Computed values

PBEsol run on Cs6OS2 in No. 164, 0.5 GPa finished: volume per atom = 34.2 Å3/atom
r2SCAN+rVV10 run on alpha-MoO3 in Pnma, +1.6% biaxial strain in the (010) plane finished: calculated band-gap energy = 2.51 eV; vs experimental value: unstrained MoO3 (orthorhombic layered, Pnma): band gap 3.0 eV
PET-MAD-S 1.6 (machine-learned potential) run on NbW2Mo4 in No. 12 finished: bulk elastic modulus = 188 GPa
M08-HX run on trirutile Li2TiF6, 3 GPa finished: calculated direct band gap = 10.82 eV
BLYP run on Fe2C in I4/mcm, at 8 GPa finished: density of electronic states g(E) within roughly 0.2 eV on either side of the Fermi level = 0.813 states/eV per atom, spin polarization ratio near the Fermi energy = -32.63 %, maximum local spin moment = 1.686 μ_B
vdW-DF-cx run on RhPdAs in No. 129 finished: density of electronic states g(E) within roughly 0.2 eV on either side of the Fermi level = 0.147 states/eV per atom
BLYP run on Ca2Pt2Al in No. 71, +1.5% uniaxial strain parallel to [001] finished: density of electronic states g(E) within roughly 0.2 eV on either side of the Fermi level = 0.433 states/eV per atom, energy difference ΔE with respect to the unstrained lattice = 1.377 meV atom⁻¹, uniaxial stress (tension positive) = 1.152 GPa
rigid-ion Morse (force field) run on orthorhombic perovskite SrZrO3 in No. 62, (100)-plane biaxial strain: +3% finished: energy difference ΔE with respect to the unstrained lattice = 20.01 meV atom⁻¹, average of the two in-plane principal stresses (tension taken as positive) = 7.322 GPa
SOGGA run on MgSn4Te5 in No. 87 finished: ΔEf = -0.38 eV per atom
r2SCAN run on SrCd2Pt in Cmcm finished: mass per unit volume = 8.781 g/cm3, average nearest-neighbor distance ⟨dNN⟩ = 2.889 angstrom, a-axis lattice constant = 4.451 angstrom, lattice parameter b = 10.68 angstrom, c-axis length = 8.079 angstrom, mean Cd-site bond distance (CN = 6) = 3.020 angstrom
r2SCAN run on MoC in P-6m2, on the lattice of VC finished: density of electronic states g(E) within roughly 0.2 eV on either side of the Fermi level = 0.183 states/eV per atom, average vF = 6.771 10⁵ m/s, Voigt–Reuss–Hill shear modulus = 328.2 GPa, E_VRH = 824.7 GPa, elastic stiffness constant C11 = 883.1 GPa, elastic stiffness constant C12 = 366.8 GPa
HSE06 run on Y6FeAs2 in No. 189 (remark: doubtful: it includes the strain energy of another functional's geometry) finished: ΔEf = -0.67 eV per atom
r2SCAN run on Be2Mg3Se2Te3 in No. 160, (0001)-plane biaxial strain: +2% finished: effective mass of electrons = 0.26 m_0
rSCAN run on laitakarite (Bi4Se3) (remark: doubtful: it includes the strain energy of another functional's geometry) finished: ΔEf = -0.30 eV per atom
LDA run on Zr2Se3Te in No. 187 finished: density of electronic states g(E) within roughly 0.4 eV on either side of the Fermi level = 0.519 states/eV per atom
r2SCAN+D3(BJ) run on Nb2CSe2 in No. 166, (0001)-plane biaxial strain: -1% finished: ε⊥ (normal to the (0001) plane) = 0.768 %
r2SCAN+rVV10 run on HfVS3Se in Pm finished: volume per atom = 20.8 Å3/atom
PBEsol run on BaAl2ZrO6 in No. 14, 10 GPa finished: volume per atom = 12.6 Å3/atom
r2SCAN run on CaLaIn4 in No. 216 finished: ΔEf = -0.53 eV per atom
PBEsol run on MgZrSc5Sn in Amm2 finished: volume per atom = 22.3 Å3/atom
SevenNet-0 (machine-learned potential) run on Cu2Ge in No. 225 finished: polycrystalline longitudinal sound velocity = 4.016 km/s, transverse elastic wave velocity in the polycrystal = 1.228 km/s, Debye temperature ΘD from the average sound velocity = 168.4 K
r2SCAN+D3(BJ)-ATM run on C18H4Cl4As4S4 in No. 2, 0.5 GPa finished: volume per atom = 15.5 Å3/atom
r2SCAN run on Ruddlesden-Popper Ba2SnO4 in No. 139, uniaxial [110] strain of +2%, laterally clamped finished: median of the optical transition energies = 8.826 eV, energy difference ΔE with respect to the unstrained lattice = 3.369 meV atom⁻¹, uniaxial stress (tension positive) = 3.611 GPa
r2SCAN run on Sn2SeTe, freestanding sheet, in-plane εxx = εyy = -2.4% finished: calculated band-gap energy = 0.31 eV
PET-MAD-S 1.6 (machine-learned potential) run on YZnIn in No. 189 finished: Voigt–Reuss–Hill shear modulus = 41.33 GPa, E_VRH = 102.9 GPa, relative energy vs. the C2/m polymorph = 54.86 meV atom⁻¹, Voigt-Reuss-Hill Poisson ratio ν_VRH = 0.244, polycrystalline longitudinal sound velocity = 4.296 km/s, transverse elastic wave velocity in the polycrystal = 2.499 km/s
PET-OMAD-S (machine-learned potential) run on post-perovskite MgGeO3 in No. 63, (100)-plane biaxial strain: -2% finished: volume per atom = 8.8 Å3/atom; vs experimental value: unstrained MgGeO3 (C2/c): volume 10.88 Å³/atom (293 K, diffraction)
HSE06 run on ZnAl2O4 spinel in Fd-3m, +2.4% biaxial strain in the (111) plane finished: volume per atom = 9.8 Å3/atom; vs experimental value: unstrained ZnAl2O4 (Fd-3m): volume 9.44 Å³/atom (diffraction)
HSE06 run on tetragonal CaTiO3 in No. 140, -2.25% uniaxial strain parallel to [001] finished: calculated direct band gap = 3.830 eV, reciprocal of the direction-averaged inverse hole effective mass = 1.718 m_0, energy difference ΔE with respect to the unstrained lattice = 6.366 meV atom⁻¹, uniaxial stress (tension positive) = -8.069 GPa; vs experimental value: unstrained CaTiO3 (orthorhombic perovskite, Pnma): smallest direct gap 3.5 eV (Gamma-Gamma, approximate)
MACE-MPA-0 (machine-learned potential) run on V3IrNi3Si5 in No. 160 finished: bulk elastic modulus = 134 GPa
N12-SX run on WCl6 in R-3, +4.5% shear strain between [1-100] and [11-20] finished: calculated direct band gap = 2.941 eV
r2SCAN run on Pd6CoAl2 in No. 69 (remark: not the ground state) finished: bulk elastic modulus = 172 GPa
MACE-MPA-0 (machine-learned potential) run on Fe3B in No. 62, +1.5% uniaxial strain parallel to [001] finished: energy difference ΔE with respect to the unstrained lattice = 1.458 meV atom⁻¹, uniaxial stress (tension positive) = 3.165 GPa